| compound | space group | case | theory | result | expt. |
|---|---|---|---|---|---|
| CsCl-type KBr | - | under 8 GPa | PBEsol | lattice constant a 3.630 Å; density 4.130 g/cm³; mean distance to the nearest neighbour 3.144 Å; shortest distance from K to its first shell of neighbours 3.144 Å; longest distance from K to its first shell of neighbours 3.144 Å; change in volume -21.32 % | KBr (cubic, Fm-3m) at ambient pressure: density 2.75 g/cm³ (specific gravity) |
| NbWS2Se2 | - | sheet, +1% uniaxial strain along a shortest lattice vector | PBEsol | lattice constant a 3.328 Å; lattice constant b 5.703 Å; mean distance to the nearest neighbour 2.453 Å; height between the outermost atoms 3.239 Å; shortest distance from W to its first shell of neighbours 2.393 Å; longest distance from W to its first shell of neighbours 2.546 Å | - |
| Mg2ZnO3 | P-3m1, trigonal | under uniaxial strain of -0.8% in the [0001] direction | r2SCAN | lattice constant a 2.996 Å; lattice constant c 7.247 Å; density 4.774 g/cm³; mean distance to the nearest neighbour 2.101 Å; shortest distance from O to its first shell of neighbours 2.092 Å; longest distance from O to its first shell of neighbours 2.131 Å | - |
| Fe2AlO4 spinel | - | - | PBEsol | lattice constant a 8.259 Å; density 4.779 g/cm³; mean distance to the nearest neighbour 1.869 Å | a = 8.31 Å (powder XRD) |
| CoAg | R-3m, rhombohedral | under 6 GPa | PBE | lattice constant a 2.683 Å; lattice constant c 13.43 Å; density 9.924 g/cm³; mean distance to the nearest neighbour 2.683 Å; shortest distance from Ag to its first shell of neighbours 2.683 Å; longest distance from Ag to its first shell of neighbours 2.723 Å | - |
| MgSiO3 | C2/m | +2.25% uniaxial strain along [010] | PBE | lattice constant a 12.67 Å; lattice constant b 2.985 Å; lattice constant c 5.629 Å; density 3.182 g/cm³; mean distance to the nearest neighbour 1.717 Å; shortest distance from O to its first shell of neighbours 1.605 Å | unstrained MgSiO3 (enstatite, orthorhombic, Pbca): density 3.2 g/cm³ |
| PbZnS2 | Cm, monoclinic | - | PBEsol | lattice constant a 12.87 Å; lattice constant b 3.744 Å; lattice constant c 4.003 Å; density 5.810 g/cm³; mean distance to the nearest neighbour 2.406 Å; β of the conventional cell 93.54 ° | - |
| ordered W0.5Mo0.5B2 | P-3m1, trigonal | ε_biax = -1.2% in the (0001) plane | PBEsol | lattice constant a 2.966 Å; lattice constant c 28.00 Å; density 10.06 g/cm³; mean distance to the nearest neighbour 1.918 Å; shortest distance from B to its first shell of neighbours 1.712 Å; longest distance from B to its first shell of neighbours 1.829 Å | - |
| rhombohedral BiAlO3 | - | ε_biax = -2.25% in the (0001) plane | r2SCAN | lattice constant a 5.248 Å; lattice constant c 13.44 Å; density 8.822 g/cm³; mean distance to the nearest neighbour 1.946 Å; strain normal to the (0001) plane 0.878 % | unstrained BiAlO3 (R3c): a = 5.375, c = 13.391 Å (powder); unstrained BiAlO3 (perovskite, R3c): density 8.201 g/cm³ (from unit-cell volume) |
| ordered Mg0.25Hg0.75S0.75Se0.25 | Pm, monoclinic | ε_biax = +2% in the (001) plane | PBE | lattice constant a 7.070 Å; lattice constant b 4.332 Å; lattice constant c 7.152 Å; density 6.074 g/cm³; mean distance to the nearest neighbour 2.572 Å; shortest distance from Hg to its first shell of neighbours 2.597 Å | - |
| Y3TiO6 | P-62m, hexagonal | - | r2SCAN | lattice constant a 6.829 Å; lattice constant c 4.236 Å; density 3.985 g/cm³; mean distance to the nearest neighbour 2.063 Å | - |
| NaCuSe | P4/nmm, tetragonal | ε_biax = +0.8% in the (110) plane | PBE | lattice constant a 4.106 Å; lattice constant c 6.953 Å; density 4.690 g/cm³; mean distance to the nearest neighbour 2.708 Å; shortest distance from Se to its first shell of neighbours 2.567 Å; longest distance from Se to its first shell of neighbours 2.567 Å | unstrained NaCuSe (P4/nmm): a = 4.1, c = 6.82 Å (diffraction) |
| Mn7FeNi8 | Fmmm, orthorhombic | - | PBE | lattice constant a 5.667 Å; lattice constant b 11.36 Å; lattice constant c 12.27 Å; density 7.655 g/cm³; mean distance to the nearest neighbour 2.511 Å; shortest distance from Ni to its first shell of neighbours 2.501 Å | - |
| ordered RbTa0.5Nb0.5O3 | P4/mmm, tetragonal | - | PBE | lattice constant a 4.069 Å; lattice constant c 8.139 Å; density 6.663 g/cm³; mean distance to the nearest neighbour 2.202 Å; shortest distance from Rb to its first shell of neighbours 2.871 Å; longest distance from Rb to its first shell of neighbours 2.884 Å | - |
| ZrTi2O6 | C222 | at 1.5 GPa | r2SCAN | lattice constant a 5.733 Å; lattice constant b 10.27 Å; lattice constant c 6.426 Å; density 2.485 g/cm³; mean distance to the nearest neighbour 1.817 Å; mean distance from the Ti site to its 4 nearest neighbours 1.801 Å | ZrTi2O6 (srilankite, Pbcn) at ambient pressure: density 4.77 g/cm³ |
| α-SnO | P4/nmm, tetragonal | ε_biax = -2% in the (001) plane | r2SCAN+D3(BJ) | lattice constant a 3.725 Å; lattice constant c 4.823 Å; density 6.685 g/cm³; mean distance to the nearest neighbour 2.203 Å; shortest distance from O to its first shell of neighbours 2.203 Å; longest distance from O to its first shell of neighbours 2.203 Å | unstrained SnO (tetragonal PbO (B10) type, P4/nmm): a = 3.804, c = 4.826 Å; unstrained SnO (tetragonal, P4/nmm): density 6.446 g/cm³ |
| ordered Ba0.5Sr0.5HfO3 | Fm-3m, cubic | ε_biax = -1% in the (111) plane | PBE | lattice constant a 8.338 Å; density 7.771 g/cm³; mean distance to the nearest neighbour 2.254 Å; shortest distance from Hf to its first shell of neighbours 2.084 Å; longest distance from Hf to its first shell of neighbours 2.084 Å; strain normal to the (111) plane 0.776 % | - |
| Hf2SnSe6 | Immm | - | PBE | lattice constant a 4.869 Å; lattice constant b 6.812 Å; lattice constant c 13.33 Å; density 7.130 g/cm³; mean distance to the nearest neighbour 2.795 Å; shortest distance from Se to its first shell of neighbours 2.723 Å | - |
| Ge3Si5C5Sn3 | P3m1, trigonal | - | rev-vdW-DF2 | lattice constant a 3.373 Å; lattice constant c 26.67 Å; density 4.895 g/cm³; mean distance to the nearest neighbour 2.085 Å | - |
| LaTaN2O | Fmmm | +1% uniaxial strain along [010] | r2SCAN | lattice constant a 7.900 Å; lattice constant b 8.112 Å; lattice constant c 8.252 Å; density 9.139 g/cm³; mean distance to the nearest neighbour 2.149 Å; shortest distance from Ta to its first shell of neighbours 2.035 Å | - |
| Hf2ZrNb2N5 | Immm, orthorhombic | - | PBEsol | lattice constant a 3.149 Å; lattice constant b 4.452 Å; lattice constant c 15.81 Å; density 10.55 g/cm³; mean distance to the nearest neighbour 2.213 Å; shortest distance from N to its first shell of neighbours 2.193 Å | - |
| Sn2GeSiO8 | C2 | +1.5% uniaxial strain along [100] | PBEsol | lattice constant a 7.120 Å; lattice constant b 7.033 Å; lattice constant c 7.652 Å; density 4.040 g/cm³; mean distance to the nearest neighbour 1.741 Å; shortest distance from O to its first shell of neighbours 1.638 Å | - |
| Sb2S3 | R-3m, rhombohedral | - | PBE+D3(BJ) | lattice constant a 3.879 Å; lattice constant c 27.16 Å; density 4.782 g/cm³; mean distance to the nearest neighbour 2.705 Å | Sb2S3 (black, Pnma): density 4.6 g/cm³ (298 K) |
| ZnGeN2 | P21/c | - | PBE | lattice constant a 5.555 Å; lattice constant b 6.457 Å; lattice constant c 5.538 Å; density 5.553 g/cm³; mean distance to the nearest neighbour 1.916 Å; β of the conventional cell 91.22 ° | - |
| Cu5NiSn2 | Pm, monoclinic | under uniaxial strain of -0.8% in the [001] direction | PBEsol | lattice constant a 4.695 Å; lattice constant b 4.293 Å; lattice constant c 5.360 Å; density 9.437 g/cm³; mean distance to the nearest neighbour 2.576 Å; shortest distance from Cu to its first shell of neighbours 2.543 Å | - |
| Sc9WCo3P | P6_3/mmc, hexagonal | - | PBE | lattice constant a 8.475 Å; lattice constant c 8.392 Å | - |
| MgPbGe2N4 | Cm, monoclinic | under 4 GPa | PBE | lattice constant a 9.099 Å; lattice constant b 5.603 Å; lattice constant c 5.204 Å; density 6.521 g/cm³; mean distance to the nearest neighbour 1.928 Å; shortest distance from N to its first shell of neighbours 1.823 Å | - |
| AgAuCrO4 | Pnma, orthorhombic | - | PBE+U | lattice constant a 12.09 Å; lattice constant b 6.754 Å; lattice constant c 5.827 Å | - |
| Ba3TaTi2O9 | Cmmm, orthorhombic | under uniaxial strain of -0.5% in the [001] direction | PBEsol | lattice constant a 5.680 Å; lattice constant b 17.04 Å; lattice constant c 3.991 Å; density 7.161 g/cm³; mean distance to the nearest neighbour 2.151 Å; shortest distance from Ti to its first shell of neighbours 1.982 Å | - |
| Na3LiV4O12 | C2 | - | PBE+U | lattice constant a 10.87 Å; lattice constant b 9.615 Å; lattice constant c 5.971 Å; β of the conventional cell 111.7 ° | - |
| ordered Sn1.5Ge0.5C | P3m1, trigonal | - | PBEsol | lattice constant a 3.534 Å; lattice constant c 21.47 Å; density 6.476 g/cm³; mean distance to the nearest neighbour 2.324 Å; shortest distance from Sn to its first shell of neighbours 2.168 Å; longest distance from Sn to its first shell of neighbours 3.534 Å | - |
| Pt3Zn3SnSb | Pmm2, orthorhombic | ε_biax = +1.5% in the (100) plane | PBE | lattice constant a 4.770 Å; lattice constant b 6.237 Å; lattice constant c 4.724 Å; density 12.07 g/cm³; mean distance to the nearest neighbour 2.682 Å; shortest distance from Sb to its first shell of neighbours 2.703 Å | - |